Simulation summary

At the DSH level, RbC₂N₂Br [C2/m] ((001)-plane biaxial strain: -0.75%) shows a calculated smallest direct gap of 9.494 eV. At the WC level, zinc-blende BeS [F-43m] shows a calculated smallest direct gap of 5.554 eV. At the DFT (PBEsol) level, AuScTe₂ [I4̄2d] shows a calculated smallest direct gap of 1.283 eV. According to HSE06 hybrid DFT, NaSbSSe [R3m] has a calculated smallest direct gap of 1.621 eV. At the HSE06+D3(BJ) level, SiSSe [Cmmm] (under 2 GPa) shows a calculated smallest direct gap of 2.951 eV. According to HSE06 hybrid DFT, SrHfO₃ [Cmcm] ((001)-plane biaxial strain: +2%) has a calculated smallest direct gap of 5.637 eV. Measurements on SrHfO3 (Pnma) find a band gap of 6.1 eV (film, spectroscopic ellipsometry). At the rSCAN level, SrNiF₆ [R3̄m] (under 12 GPa) shows a calculated smallest direct gap of 1.890 eV. At the HSE06 hybrid DFT level, 2H-AlN (uniaxial strain ∥ [0001]: +1%, transverse dimensions constant) shows a calculated smallest direct gap of 5.582 eV. As measured, unstrained AlN (2H wurtzite, P63mc) has a band gap of 6.3 eV (direct). According to r²SCAN+rVV10, Zr₃S₂Se₄ [P3̄m1] has a calculated smallest direct gap of 0.996 eV. According to evGW0@PBEsol, B-V₂O₅ [C2/c] has a calculated smallest direct gap of 3.338 eV. As measured, V2O5 (Pmmn) has a smallest direct gap of 2.3 eV (powder, diffuse reflectance). According to r2SCAN meta-GGA, ordered In₀.₈Ga₀.₂Sb [Imm2] (remark: doubtful: the gap is so narrow that the bands may be crossed or inverted) has a calculated smallest direct gap of 0.023 eV. In experiments on In0.8Ga0.2Sb (alloy, F-43m), the band gap is 0.23 eV (polycrystal, 300 K, electrical and optical). At the DFT-LDA level, TiSiC₂ [P6₃mc] (under 20 GPa) shows a calculated smallest direct gap of 0.869 eV. According to HSE06 hybrid DFT, RuWO4 [I41md] has a calculated smallest direct gap of 1.489 eV. According to SCAN, ordered Ga₀.₅Al₀.₅As [C2/m] (fixed GaAlP₂ cell) has a calculated smallest direct gap of 0.626 eV. At the TASK level, PbAg2S2 [P-3m1] shows a calculated smallest direct gap of 1.303 eV. According to GW (G0W0 from r²SCAN), PdZnF₆ [R3̄] has a calculated smallest direct gap of 4.458 eV. According to HSE06 hybrid DFT, AgHg2GaTe4 [I-42m] (+1.2% biaxial strain in the (001) plane) has a calculated smallest direct gap of 0.499 eV, an energy relative to the unstrained cell of 1.247 meV/atom and a mean in-plane stress, positive in tension of 0.525 GPa. At the DFT (PBEsol) level, ordered Sc₀.₅In₀.₂₅Al₀.₂₅N [Cmmm] (-3% biaxial strain in (100), no Poisson relaxation) shows a calculated smallest direct gap of 0.671 eV. At the vdW-DF3-opt1 level, Cs₃Au₂I [Immm] shows a calculated smallest direct gap of 2.688 eV. According to HSE12s, LiTaPtCd [F-43m] has a calculated smallest direct gap of 1.511 eV. At the DFT-LDA level, ordered Hg₀.₅Zn₀.₅Se [P4̄m2] (under 6 GPa) (remark: doubtful: the gap is so narrow that the bands may be crossed or inverted) shows a calculated smallest direct gap of 0.078 eV. At the HSE06 hybrid DFT level, InAl4P4Sb [R3m] (-3% uniaxial strain along [11-20]) shows a calculated smallest direct gap of 1.234 eV. At the HSE06 hybrid DFT level, BeHg4STe4 [Imm2] shows a calculated smallest direct gap of 0.244 eV. According to r²SCAN+rVV10, W₂SO₅ [P4mm] (remark: doubtful: it relaxed to a cell whose proportions differ from the given one's by over 8%) has a calculated smallest direct gap of 0.938 eV. At the DFT-LDA level, GaAl2N3 [P63mc] (at 8 GPa) shows a calculated smallest direct gap of 3.547 eV. In experiments on GaAl2N3 (alloy, P63mc), the band gap is 4.87 eV (film, optical transmittance and reflectance). According to HSE06 hybrid DFT, Mg₃Hf₂TiIr₃Al₃ [Imm2] has a calculated smallest direct gap of 1.795 eV. At the vdW-DF level, Al₂BP₂As [I4̄m2] (-2.4% biaxial strain in (001), no Poisson relaxation) shows a calculated smallest direct gap of 1.001 eV. According to DFT (PBEsol), HgGaAlS₃Se [P1] has a calculated smallest direct gap of 1.554 eV. At the HSE06 hybrid DFT level, LaBi₄AgS₈ [R3m] shows a calculated smallest direct gap of 2.264 eV. According to HISS, Sr₃SSe₂ [P3̄m1] (+0.5% strain applied along the [11̄00] axis) has a calculated smallest direct gap of 4.106 eV, an energy relative to the unstrained cell of 0.163 meV/atom and a uniaxial stress, positive in tension of 0.354 GPa. At the rSCAN level, ordered NaIn₀.₅Al₀.₅Se₂ [I4̄] (fixed Ag₂InAlSe₄ cell) shows a calculated smallest direct gap of 2.851 eV. At the PBE0 level, MgZn3O4 [P3m1] (+2.25% uniaxial strain along [0001]) shows a calculated smallest direct gap of 3.560 eV. When Mg0.25Zn0.75O (alloy, wurtzite, P63mc) is measured, the band gap is 3.8 eV (film, 300 K, optical absorption).